Calculated properties

At the SevenNet-0 (machine-learned potential) level, wurtzite indium(III) antimonide shows a B_0 of 37 GPa. In experiments on InSb (zincblende, F-43m), the bulk modulus is 46 GPa.
According to GGA-PBEsol, ZrGe3O8 (space group P2/c, #13) (P2/c-ordered, unlike-pair fraction 50%) has a volume of 11.5 Å³ per atom.
According to DFT-LDA, α-cristobalite silicon dioxide (space group P41212, #92) has a theoretical band gap E_g of 5.55 eV. Experimentally, SiO2 (phase not stated) has a band gap of 9.0 eV (300 K).
At the r²SCAN+rVV10 level, BiMnS3 (space group C2/m, #12) ((010) in-plane biaxial strain of +1.5%) shows a maximum site-projected spin moment of 3.046 μB.
At the revPBE+D3(BJ) level, Mg3Ag13 (space group P4mm, #99) ((001) in-plane biaxial strain of -3%) (remark: doubtful) shows an average DOS within approximately ±0.4 eV of the Fermi level of 0.245 states/eV per atom.
According to vdW-DF-cx, α-iron(III) oxide (spin polarisation off) has a volume of 8.4 Å³ per atom. When Fe2O3 (R-3c) is measured, the volume is 10.06 Å³/atom (diffraction).
According to GGA-PBEsol, HgZn2Sn (space group F-43m) (at 4 GPa) (remark: doubtful) has an average DOS within approximately ±0.2 eV of the Fermi level of 0.355 states/eV per atom.
According to GGA-PBE, VCo2NiSi2 (space group Pmc21, #26) ((001) in-plane biaxial strain of +1.6%) has a magnetic moment of 0.33 Bohr magnetons per atom.
According to r²SCAN, ordered Hf0.5Zr0.5O2 (space group I41/a, #88) has a lattice constant a of 5.066 Å, a c of 10.40 Å, a D_calc of 8.302 g/cm³, a mean NN distance of 2.052 Å, a distance from hafnium to the closest atom in its first coordination shell of 2.046 Å and a distance from hafnium to the furthest atom in its first coordination sphere of 2.046 Å.
According to GGA-PBE, MnAg3 (space group Pmm2, #25) has an average DOS within approximately ±0.2 eV of the Fermi level of 0.512 states/eV per atom, a spin polarization near the Fermi level of -40.08 % and a maximum site-projected spin moment of 3.882 μB.
At the GLLB-SC level, CdZnSSe (space group P3m1) (+3% biaxial strain in the (11-20) plane, other dimensions held) shows a m_e* of 0.13 mₑ.
At the GGA-PBE level, ordered Ta0.5Nb0.5N (space group P-3m1, #164) ((0001) in-plane biaxial strain of -2.4%) shows a theoretical band gap E_g of 0.00 eV.
At the GGA-PBEsol level, NaBiZr2O6 (space group P4/mmm, #123) shows a lowest optical phonon frequency at Γ (imaginary shown as negative) of -168.3 cm⁻¹.
At the CHGNet 0.3.0+D3(BJ) (machine-learned potential) level, antimony(III) telluride (space group R-3m, #166) (P = 6 GPa) (remark: doubtful: it relaxed to a cell whose proportions differ from the given one's by over 8%; without LO-TO splitting) shows a highest phonon wavenumber at q = 0 (without LO–TO splitting) of 141 cm⁻¹. As measured, Sb2Te3 (rhombohedral, R-3m) at ambient pressure has a highest zone-centre phonon of 165 cm⁻¹ (Raman spectroscopy).
According to GLLB-SC, oldhamite (calcium sulphide) (P = 1 GPa) has a theoretical minimum direct energy gap of 5.422 eV. Experimentally, CaS (Fm-3m) at ambient pressure has a smallest direct gap of 5.3 eV.
At the r²SCAN level, Ge (space group Ia-3) shows a volume of 21.2 Å³ per atom. When Ge (Fd-3m) is measured, the volume is 22.63 Å³/atom (diffraction).